Crystal  Symmetry  System  Functional  Result  experimental value
C14H18Br2At2N2  P-1  -1.5% uniaxial strain along [100]  B1WC  computed E_g^dir 3.458 eV  -
hexagonal ScNbN2  P6_3/mmc, No. 194  -  BLYP  computed band-gap energy 0.00 eV  -
tetragonal Ca4BiS2Cl  I4/mmm, No. 139  -  WC  incompressibility 46 GPa  -
trigonal Ga3AlSe3S  P3m1, No. 156  -  HSE06+D3(BJ)  computed band-gap energy 1.82 eV  -
tetragonal Zr2CoNiBi2  P-4m2, No. 115  -  DFT (PBEsol)  ΔH_f -0.44 eV/atom  -
orthorhombic SrMg2Zn6  Immm, No. 71  -  r2SCAN meta-GGA  DOS within ~0.2 eV of E_F 0.371 states/eV per atom  -
scheelite-type LuVO4  -  -  r2SCAN meta-GGA  volume per atom 11.4 Å3/atom  LuVO4 (I41/amd): volume 12.80 Å³/atom (298 K, diffraction)
trigonal Ga7AlTeSe7  P3m1, No. 156  at 2 GPa  r2SCAN+D3(BJ)  computed E_g^dir 1.204 eV  -